In the lab, SbO2 (Pna21) shows a formation enthalpy of -1.55 eV/atom (orthorhombic, 298 K). At the LDA level, SbO2 (space group Pna21) shows a ΔEf of -1.7 eV per atom.

According to LDA, Ba3GeS5 (space group Pnma) has a ΔEf of -1.7 eV per atom.

In experiments on Na2S2 (P63/mmc), the formation enthalpy is -398 kJ/mol, or -1.03 eV/atom (powder, 298.15 K, experimental value quoted from the National Bureau of Standards tables). According to r2SCAN0, beta-sodium disulphide has a ΔEf of -1.0 eV per atom.

According to r2SCAN0, defect chalcopyrite CdIn2Te4 (space group I-4) has a ΔEf of -0.6 eV per atom.

Experimentally, Cd3P2 (P42/nmc) has a formation enthalpy of -113 kJ/mol (298 K). At the SCAN level, tetragonal tricadmium diphosphide shows a ΔEf of -0.1 eV per atom.

According to vdW-DF-cx, CsCu2I3 (space group Cmcm) has a ΔEf of -0.6 eV per atom.

According to r2SCAN+D4, K3GdF6 (space group P21/c) has a ΔEf of -3.5 eV per atom.

At the r2SCAN, corrected for spin-orbit coupling level, pyrochlore ytterbium dititanate shows a ΔEf of -3.5 eV per atom.

At the B3LYP level, cadmium selenochromite spinel shows a ΔEf of -0.9 eV per atom.

Measurements on Mg2Si (Fm-3m) find a formation enthalpy of -63.59 kJ/mol (cubic). At the PBE level, antifluorite dimagnesium silicide shows a ΔEf of -0.2 eV per atom.

In experiments on TlCl (Pm-3m), the formation enthalpy is -204.9 kJ/mol (298 K). At the BLYP level, CsCl-type thallium monochloride shows a ΔEf of -1.1 eV per atom.

In experiments on CsPbI3 (Pnma), the formation enthalpy is -538.9 kJ/mol (solution calorimetry in DMSO). According to r2SCAN+D3, gamma-CsPbI3 (space group Pnma) has a ΔEf of -1.2 eV per atom.

According to revTPSS, Hf3Si2 (space group P4/mbm) has a ΔEf of -0.9 eV per atom.

According to PBE+U, Sr4V2O4(Se2O5)(SeO3)4 (space group Fdd2) has a ΔEf of -2.0 eV per atom.

According to BEEF-vdW, Ni2NbSn (space group Fm-3m) has a ΔEf of -0.2 eV per atom.

According to LDA, orthorhombic Ruddlesden–Popper La-4310 (space group Cmce) has a ΔEf of -2.7 eV per atom.